DFT results

PET-OMat-S (machine-learned potential) gives Cs2O (R-3m) (-2% biaxial strain in the (0001) plane) a strain energy of 2.340 meV/atom and a direction-averaged in-plane stress σip (positive for tension) of -0.488 GPa. PBE+D3(BJ) predicts that orthorhombic CuAlF4 (Cmmm, orthorhombic) (under an applied pressure of 2 GPa) has a computed band gap of 0.6 eV. HSE06+SOC gives wurtzite tin monocarbide a computed band gap of 1.8 eV. GGA-PBEsol gives rhombohedral ordered In0.5Ga0.5AlO3 (R3, rhombohedral) ((10-10) in-plane biaxial strain of -3.6%) a CBM effective mass of 0.32 m0. GGA-PBEsol predicts that orthorhombic MgZnSiO4 (I2_12_12_1, orthorhombic) has a formation energy per atom of -2.5 eV per atom. GGA-PBEsol predicts that Ru4HgPb (P-6m2) has a cell length a of 4.570 Å, a lattice constant c of 5.366 Å, a volumetric mass density of 13.89 g/cm3 and a nearest-neighbor distance averaged over all atoms of 2.582 Å. r²SCAN predicts that Cd2Mg3S3Se2 (R3m) has a V/N of 25 Å³ per atom. GGA-PBE gives In3N2As (Imm2) a near-Fermi-level density of states (DOS, window half-width ≈ 0.2 eV) of 0.096 states/eV per atom. r²SCAN gives orthorhombic ordered NaTa0.5Nb0.5O3 (Pmm2, orthorhombic) a cell length a of 3.930 Å, a cell parameter along the b axis of 7.861 Å, a lattice constant c of 4.009 Å, a volumetric mass density of 5.575 g/cm3, a nearest-neighbor distance averaged over all atoms of 2.047 Å and a shortest O–X distance (X in the first shell) of 1.845 Å. PET-OMAD-S (machine-learned potential) gives PtCuAl3 (P3m1) a V/N of 15 Å³ per atom. Measurements on SiC (α, hexagonal, P63mc) at ambient pressure find a hole mass of 1 m_e. GFN1-xTB (tight binding) predicts that 24R-SiC (R3m) (at 4 GPa) has a reciprocal of the direction-averaged inverse hole effective mass of 0.890 m0. GGA-PBEsol gives monoclinic Ni3Sb2PBr (C2, monoclinic) (uniaxially strained by +2.25% along [100], zero transverse strain) a near-Fermi-level density of states (DOS, window half-width ≈ 0.4 eV) of 0.522 states/eV per atom. As measured, SrSi2 (P4332) has a bulk modulus of 50.3 GPa (SrSi2 type). GGA-PBE gives alpha-strontium disilicide a bulk modulus B0 of 58 GPa. GW (G0W0@PBE) predicts that cubic strontium zirconium trioxide (Pm-3m, cubic) has a computed band gap of 4.8 eV. PBE0@PBE predicts that YAlO3 (I4/mcm) has a computed lowest direct bandgap of 6.295 eV. SevenNet-l3i5 (machine-learned potential) predicts that monoclinic Ge6SSe5 (P2/m, monoclinic) has a Hill shear modulus of 32.71 GPa, a VRH Young's modulus of 82.22 GPa, a Poisson's ratio (Hill) of 0.257, a longitudinal acoustic velocity (polycrystalline average) of 4.342 km s⁻¹, a transverse sound velocity vt of the polycrystalline aggregate of 2.483 km s⁻¹ and a Debye temperature from elastic wave velocities of 290.9 K. GGA-PBE predicts that orthorhombic plumbous chloride ((010) in-plane biaxial strain of +0.75%) (remark: doubtful) has a CBM effective mass of 0.92 m0. Measurements on unstrained K2Te3 (Pnma) find a volume of 38.32 Å³/atom (diffraction). PET-OMat-S (machine-learned potential) gives K2Te3 (Pnma) (+1.5% biaxial strain in the (001) plane) a V/N of 40 Å³ per atom. PET-OMAD-S (machine-learned potential) predicts that trigonal ordered In0.5Al0.5N (P3m1, trigonal) (remark: without LO-TO splitting) has a highest Γ-point phonon frequency of 702 1/cm. GGA-PBEsol gives orthorhombic CsCaI2Br (Pmmm, orthorhombic) ((001) in-plane biaxial strain of -1%) a V/N of 40 Å³ per atom. rSCAN predicts that BiGaN2 (P3m1) has a computed band gap of 0.0 eV. PBE0@PBE predicts that monoclinic HfZr2O6 (C2, monoclinic) (uniaxially strained by +2.4% along [100], zero transverse strain) (remark: doubtful: the pseudopotential, basis or grid may have caused an error) has a computed band gap of 6.8 eV. GGA-PBEsol gives Zn2HfSnO6 (R3) (+2% biaxial strain in the (0001) plane, other dimensions held) (remark: doubtful: the cells may differ in a second way, such as a distortion that only some of them made, so their differences needn't come from the stated change) a nearest-neighbor distance averaged over all atoms of 1.992 Å, a shortest Sn–X distance (X in the first shell) of 2.090 Å and a d_max from Sn to its first coordination shell of 2.093 Å. SevenNet-0 (machine-learned potential) gives trigonal copper aluminum dioxide (P3m1, trigonal) an elastic constant C44 of 13.39 GPa. In the lab, BN (P63mc) shows a bulk modulus of 400 GPa (wurtzite, 300 K). rev-vdW-DF2 predicts that w-boron nitride (P6_3mc, hexagonal) has a bulk modulus B0 of 378 GPa. PBEsol+U predicts that cubic PbTiO3 (Pm-3m) (started as Pmmm) (remark: doubtful: it includes the strain energy of another functional's geometry) has an energy relative to the Pm-3m phase of -0.01 meV/atom. MACE-MPA-0 (machine-learned potential) gives rhombohedral BAlSb2 (R3m, rhombohedral) ((0001) in-plane biaxial strain of -1%) a strain energy of 1.180 meV/atom and a direction-averaged in-plane stress σip (positive for tension) of -0.782 GPa. GGA-PBE predicts that HfNbVSi6 (P2) has a computed band gap of 0.0 eV. PBE+D3(BJ) gives HfZrS4 (P2/m) a V/N of 22 Å³ per atom. DFT-LDA predicts that orthorhombic KCoO2 (Cmme, orthorhombic) ((001) in-plane biaxial strain of +2%) has a computed band gap of 0.4 eV. As measured, unstrained SrAu2 (Imma) has a volume of 24.15 Å³/atom (diffraction). r²SCAN gives hexagonal SrAu2 (P6/mmm, hexagonal) ((0001) in-plane biaxial strain of -1%) a V/N of 25 Å³ per atom. MACE-MPA-0 (machine-learned potential) gives tetragonal TaNb2VO10 (P-4, tetragonal) ((001) in-plane biaxial strain of -3.6%) a V/N of 14 Å³ per atom.